Calculated properties

Q: What does DFT-r2SCAN give for BaPt₂S₃ in P4₁2₁2, No. 92?
A: The density is 7.20 g/cm³, the energy above competing phases is 0 meV/atom and the cohesive energy is 4.88 eV/atom.

Q: What does DFT-HSE06 give for ThAsH in P6₃/mmc, No. 194?
A: The calculated band gap is 1.15 eV.

Task: estimate the r2SCAN+rVV10 result for the (100) surface of Sc₂BiTe in Pbcm, No. 57.
Answer: work function 3.48 eV

Task: estimate the DFT-r2SCAN result for the (311̄) surface of Ti₅N₂ in C2/c, No. 15.
Answer: work function 3.05 eV

As measured, NaNbO3 (Pbcm) has a band gap of 3.48 eV.
Task: estimate the r2SCANh result for ilmenite NaNbO₃.
Answer: calculated band gap 5.48 eV

Task: estimate the DFT-PBEsol result for K₃Mn₂O₈ in R3̄m, No. 166.
Answer: shear modulus 15 GPa and Young's modulus 37 GPa

Q: What does r2SCAN+rVV10 give for CSe₂ in I4̄2d, No. 122?
A: The volume is 18.9 Å³/atom.

Q: What does DFT-r2SCAN give for L10 MnGa in P4/mmm?
A: The volume is 14.1 Å³/atom.

Q: What does DFT-PBEsol give for the (201̄) surface of Ac₂O₃ in C2/m, No. 12?
A: The surface energy is 0.85 J/m2.

Q: What does DFT-r2SCAN give for the (112̄0) surface of MgWMo₂N₆ in R3m, No. 160?
A: The work function is 3.61 eV.

Task: estimate the DFT-r2SCAN result for AcZn2 in P63/mmc.
Answer: net magnetic moment 0.25 μB/atom

In the lab, B6C (Cmcm) shows a volume of 8.21 Å³/atom (diffraction).
Q: What does DFT-r2SCAN give for B₆C in R3̄m, No. 166?
A: The volume is 7.7 Å³/atom.